First-principles data

## Fe7 Sn4 [No. 187]
PBE results
density: 8.352 g/cm³
mean distance to the nearest neighbour: 2.527 Å
lattice constant a: 4.370 Å
lattice constant c: 10.41 Å
mean distance from the Sn site to its first shell of neighbours: 2.736 Å

## WPtS2Se2 [C2/m], at 2 GPa
r2SCAN+rVV10 results
volume: 19.6 Å³ per atom

## Al3 As1 In3 Sb5 [No. 156]
rev-vdW-DF2 results
formation energy: -0.14 eV per atom

## Hf2ZrC3 [P-3m1]
WC results
density of states within about 0.2 eV of the Fermi level: 0.144 states/eV per atom

## PtS2 [P-3m1]
GFN1-xTB (tight binding) results
volume: 16.2 Å³ per atom
experimental value: volume 18.26 Å³/atom (diffraction)

## H2 O6 Te1 Zr1 [No. 148]
PET-MAD-S 1.6 (machine-learned potential) results
volume: 9.2 Å³ per atom

## ordered W0.5Mo0.5N [No. 164], (0001)-plane biaxial strain: -1%
SevenNet-l3i5 (machine-learned potential) results
volume: 10.2 Å³ per atom

## ordered Co2Hf0.5Zr0.5Si2 [No. 12], uniaxial strain ∥ [100]: -1%
PBEsol results
lattice constant a: 10.17 Å
lattice constant b: 3.716 Å
lattice constant c: 7.417 Å
density: 7.840 g/cm³
mean distance to the nearest neighbour: 2.345 Å
shortest distance from Co to its first shell of neighbours: 2.216 Å

## Gadox (Gd2O2S)
PBEsol results
largest spin moment on one atom: 6.886 μB
experimental value: ordered moment 6.78 μB (powder, for Gd, 1.8 K, magnetisation plateau above 12 T)

## ordered WS1.5Se0.5 [No. 11]
PBE+rVV10L results
remark: doubtful: it includes the strain energy of another functional's geometry
formation energy: -0.80 eV per atom

## Al5 As6 Ga1 [No. 25], uniaxial strain ∥ [010]: +1%
LDA results
hole mass (harmonic mean over directions): 0.196 m_e

## Hf2 N3 Ti2 [No. 160]
MACE-MPA-0 (machine-learned potential) results
shear modulus (Hill average): 104.6 GPa
Young's modulus (Hill average): 271.8 GPa
elastic constant C11: 421.2 GPa
elastic constant C12: 133.7 GPa
elastic constant C13: 130.0 GPa
elastic constant C33: 401.2 GPa